CaLa2Te4 (space group R-3m) | r2SCAN+rVV10 | formation energy -1.8 eV per atom
MgSnTe2 (space group R-3m) | r2SCAN+rVV10 | formation energy -0.6 eV per atom
AgAuInGaO4 (space group P2_1/m) | HSE06 hybrid DFT | formation energy -1.1 eV per atom
CuZnTi4N3 (space group P3m1) | OFR2 | formation energy -1.3 eV per atom
Ca15Ge8SiO32 (space group P1) | r2SCAN meta-GGA | formation energy -2.8 eV per atom
Sr2PbSnTe4 (space group R-3m) | r2SCAN+rVV10 | formation energy -1.2 eV per atom
MoRe2C (space group P3m1) | r2SCAN meta-GGA | formation energy 0.0 eV per atom
MgNi2Bi (space group Fm-3m) | r2SCAN meta-GGA | formation energy 0.0 eV per atom
Mg3BiN (space group P63/mmc) | r2SCAN meta-GGA | formation energy -0.6 eV per atom
Sc10Zr5Ru10Ag9Si (space group I4) | r2SCAN meta-GGA | formation energy -0.5 eV per atom
Zr16Al4C13S7 (space group P3m1) | r2SCAN meta-GGA | formation energy -1.2 eV per atom
Lu7AgGe4O20 (space group P-1) | r2SCAN meta-GGA | formation energy -2.8 eV per atom
Ni2TiIn (space group Fm-3m) | r2SCAN meta-GGA | formation energy -0.4 eV per atom [experimental value: formation enthalpy -114 kJ/mol (by high-temperature direct reaction calorimetry)]
InAlSe3 (space group P6_1) | HSE06+D3 | formation energy -0.8 eV per atom
tetragonal double perovskite barium yttrium tantalate | r2SCAN meta-GGA | formation energy -3.5 eV per atom
Na2AgTiCl6 (space group P-31c) | r2SCAN meta-GGA | formation energy -1.7 eV per atom
NaSr4Cu2Si2Cl3 (space group R-3m) | r2SCAN+rVV10 | formation energy -1.4 eV per atom
La7Ni17 (space group C2) | r2SCAN meta-GGA | formation energy -0.2 eV per atom
InGa3Se5 (space group C2) | r2SCAN+rVV10 | formation energy -0.6 eV per atom
ErScNi (space group Pm) | r2SCAN meta-GGA | formation energy -0.3 eV per atom
Cu6Al5IrTe12 (space group I-4) | r2SCAN+rVV10 | formation energy -0.3 eV per atom
Hg13Te12 (space group P-42m), spin-paired calculation | r2SCAN+rVV10 | formation energy -0.1 eV per atom
LaPr3Ga4O12 (space group Pm) | r2SCAN meta-GGA | formation energy -2.9 eV per atom
PaTe3 (space group P2_1/m) | vdW-DF-cx | formation energy -0.7 eV per atom